Computed values

Within LDA, Au3Y (Pmmn) is found to have a ΔE_f of -0.76 eV per atom.
Ba3GeS5 (Pnma) was studied in optB88-vdW, where its average volume per atom equals 27.7 A^3/atom. Experimentally, it has a volume of 27.49 Å³/atom (296 K, diffraction).
Within r2SCAN+D3, titanium trisulfide (TiS3) (P21/m) (remark: the highest polar mode's) is found to have a TO(Γ) frequency of 568 cm-1.
Ga3SmK3B12S12I (P6322) was studied in r2SCAN-L, where its average volume per atom equals 21.0 A^3/atom. Experiment gives it a volume of 21.05 Å³/atom (293 K, diffraction).
MnP-type cobalt monophosphide was studied in PBE+U, where its bulk modulus B_0 equals 186 GPa.
Within r2SCANh, SeO2 (P42/mbc) is found to have a computed E_g (direct) of 5.28 eV.
Within SCAN, rock-salt LaP (Fm-3m) is found to have a computed VBM–CBM gap of 0.11 eV.
CsSnI3 (Pnma) was studied in PBE0 (remark: it relaxed far from the starting structure), where its computed VBM–CBM gap equals 1.82 eV.
Within HSE06+D3, potassium disilicate (K2Si2O5) (Cc) is found to have a computed VBM–CBM gap of 6.32 eV.
zirconium trisulfide (ZrS3) (P21/m) was studied in revPBE+D3, where its ΔE_f equals -1.33 eV per atom. In the lab, it shows a formation enthalpy of -619.8 kJ/mol (powder, assessed value from Chemical Thermodynamics of Zirconium).
Within RPBE, chalcopyrite cadmium germanium phosphide is found to have an ε_inf of 12.9. When it is measured, the electronic permittivity is 9.85 (chalcopyrite).
Cu3Mg(OH)6Cl2 (P-3m1) was studied in optB88-vdW, where its magnetic moment equals 0.17 μ_B/atom.
Within r2SCAN, hexaindium heptasulfide (In6S7) (P21/m) is found to have an atomization energy per atom of 3.40 eV per atom.
Within HSE06, CsGeB3O7 (Pna21) is found to have a ΔE_f of -2.33 eV per atom.
spinel cadmium chromium selenide (Fd-3m) was studied in HSE06, where its static relative permittivity equals 11.2. In the lab, CdCr2Se4 (Fd-3m) shows a static permittivity of 14.9 (spinel, 80 K).
Within optB88-vdW, C15 Laves phase V2Ta is found to have an isotropic shear modulus of 32.2 GPa, an aggregate Young's modulus of 91.6 GPa, an orientation-averaged Poisson's ratio of 0.424, a single-crystal elastic constant C11 of 253 GPa, a single-crystal elastic constant C12 of 174 GPa and a single-crystal elastic constant C13 of 174 GPa. In the lab, it shows a shear modulus of 47.8 GPa (10 K, resonant ultrasound spectroscopy) and a Poisson's ratio of 0.375 (300 K, resonant ultrasound spectroscopy). In the lab, V2Ta (alloy, Im-3m) shows a Young's modulus of 143.8 GPa (295 K, resonant ultrasound spectroscopy).